DFT results

1. Al8P4As3Sb (P3m1), -2.25% uniaxial strain along [11-20]: r²SCAN a-axis lattice constant 3.975 Å, c 26.29 Å, density ρ 3.217 g/cm^3, mean NN distance 2.405 Å, shortest center-to-vertex distance in the Sb coordination polyhedron 2.546 Å, longest Sb bond length in the first coordination shell 2.650 Å
2. NbVN2 (Imm2), +2.4% uniaxial strain along [001]: GGA-PBEsol a-axis lattice constant 2.824 Å, lattice constant b 5.476 Å, c 5.022 Å, density ρ 7.348 g/cm^3, mean NN distance 2.119 Å, shortest center-to-vertex distance in the Nb coordination polyhedron 2.140 Å
3. Li2MgGeTe4 (No. 82): r²SCAN a-axis lattice constant 6.462 Å, c 12.07 Å, density ρ 4.093 g/cm^3, mean NN distance 2.670 Å, shortest center-to-vertex distance in the Te coordination polyhedron 2.600 Å, longest Te bond length in the first coordination shell 2.848 Å
4. A15 V3Si (No. 223), ε_[111] = +1.6%, uniaxial: r²SCAN a-axis lattice constant 4.686 Å, density ρ 5.842 g/cm^3, mean NN distance 2.412 Å, shortest center-to-vertex distance in the Si coordination polyhedron 2.619 Å, longest Si bond length in the first coordination shell 2.620 Å, average lateral strain -0.563 % [observed: unstrained V3Si (Pm-3n): density 5.73 g/cm³; unstrained V3Si (cubic, Pm-3n): a = 4.719 Å (single crystal, 80 K, undeformed, 24.6 at% Si, Kossel X-ray diffraction)]
5. InSbSSe2 (No. 156): r2SCAN+D3(BJ) a-axis lattice constant 3.944 Å, c 9.405 Å, density ρ 5.591 g/cm^3, mean NN distance 2.726 Å
6. Mn2AlGe (No. 107), ε_[110] = +1%, uniaxial: r²SCAN a-axis lattice constant 2.754 Å, c 14.12 Å, density ρ 6.498 g/cm^3, mean NN distance 2.422 Å, shortest center-to-vertex distance in the Mn coordination polyhedron 2.330 Å, longest Mn bond length in the first coordination shell 2.917 Å
7. In2Ga3P4Sb (R3m): r²SCAN a-axis lattice constant 4.082 Å, c 50.15 Å, density ρ 4.711 g/cm^3, mean NN distance 2.440 Å
8. TiPt6Pd (No. 123): r²SCAN a-axis lattice constant 5.557 Å, c 3.909 Å, density ρ 18.23 g/cm^3, mean NN distance 2.748 Å, shortest center-to-vertex distance in the Ti coordination polyhedron 2.747 Å, longest Ti bond length in the first coordination shell 2.779 Å
9. GaAl3N3P (Amm2): r²SCAN a-axis lattice constant 3.292 Å, lattice constant b 6.699 Å, c 9.237 Å, density ρ 3.646 g/cm^3, mean NN distance 1.983 Å, shortest center-to-vertex distance in the Al coordination polyhedron 1.936 Å
10. Hf2ZrSeTe5 (No. 156), under an applied pressure of 4 GPa: r2SCAN+D3(BJ) a-axis lattice constant 3.832 Å, c 18.97 Å, density ρ 8.020 g/cm^3, mean NN distance 2.805 Å, shortest center-to-vertex distance in the Se coordination polyhedron 2.652 Å, longest Se bond length in the first coordination shell 2.652 Å
11. MgGa (No. 166): GGA-PBEsol a-axis lattice constant 3.113 Å, c 13.56 Å, density ρ 4.116 g/cm^3, mean NN distance 2.887 Å
12. NbWSiC3 (No. 156): r²SCAN a-axis lattice constant 3.185 Å, c 8.471 Å, density ρ 7.604 g/cm^3, mean NN distance 1.978 Å, shortest center-to-vertex distance in the Nb coordination polyhedron 2.057 Å, longest Nb bond length in the first coordination shell 2.093 Å
13. BaRhSi2 (No. 166): r²SCAN a-axis lattice constant 4.098 Å, c 18.00 Å, density ρ 5.640 g/cm^3, mean NN distance 2.673 Å
14. MnPt5 (No. 65): r²SCAN a-axis lattice constant 3.903 Å, lattice constant b 11.85 Å, c 3.918 Å, density ρ 18.89 g/cm^3, mean NN distance 2.740 Å
15. Cd4Zn2Se5Te (No. 156): r²SCAN a-axis lattice constant 4.262 Å, c 21.19 Å, density ρ 5.494 g/cm^3, mean NN distance 2.595 Å, shortest center-to-vertex distance in the Se coordination polyhedron 2.462 Å, longest Se bond length in the first coordination shell 2.656 Å
16. ordered BeS0.5Se0.5 (No. 122), under an applied pressure of 8 GPa: r²SCAN a-axis lattice constant 4.886 Å, c 9.766 Å, density ρ 3.677 g/cm^3, mean NN distance 2.091 Å, shortest center-to-vertex distance in the Be coordination polyhedron 2.065 Å, longest Be bond length in the first coordination shell 2.168 Å
17. Ta2TiSi3C6 (No. 156): r²SCAN a-axis lattice constant 3.209 Å, c 16.23 Å, density ρ 6.494 g/cm^3, mean NN distance 1.956 Å
18. Hf3Te2 (I4/mmm), +0.75% biaxial strain in the (001) plane: r2SCAN+D3(BJ) a-axis lattice constant 3.710 Å, c 18.13 Å, density ρ 10.52 g/cm^3, mean NN distance 2.945 Å, shortest center-to-vertex distance in the Te coordination polyhedron 2.931 Å, longest Te bond length in the first coordination shell 3.001 Å [observed: unstrained Hf3Te2 (I4/mmm): a = 3.684, c = 17.901 Å (cell quoted from ICSD entry 75936)]
19. In2GaPAs2 (No. 44): r²SCAN a-axis lattice constant 4.144 Å, lattice constant b 12.51 Å, c 5.905 Å, density ρ 5.207 g/cm^3, mean NN distance 2.482 Å
20. AgCuPS4 (No. 82), -3% isotropic strain within the (001) plane: r²SCAN a-axis lattice constant 5.751 Å, c 9.018 Å, density ρ 3.681 g/cm^3, mean NN distance 2.144 Å, shortest center-to-vertex distance in the Ag coordination polyhedron 2.503 Å, longest Ag bond length in the first coordination shell 2.503 Å
21. ordered In0.25Ga0.75P0.5As0.5 (No. 115): r²SCAN a-axis lattice constant 3.994 Å, c 11.41 Å, density ρ 4.887 g/cm^3, mean NN distance 2.432 Å
22. V7Ir (No. 139): r²SCAN a-axis lattice constant 4.209 Å, c 11.92 Å, density ρ 8.627 g/cm^3, mean NN distance 2.554 Å
23. B3PAsSb (P3m1): r²SCAN a-axis lattice constant 3.442 Å, c 8.459 Å, density ρ 4.976 g/cm^3, mean NN distance 2.048 Å, shortest center-to-vertex distance in the B coordination polyhedron 1.927 Å, longest B bond length in the first coordination shell 2.282 Å
24. BeZn2STe2 (No. 186): r²SCAN a-axis lattice constant 4.045 Å, c 19.93 Å, density ρ 5.020 g/cm^3, mean NN distance 2.377 Å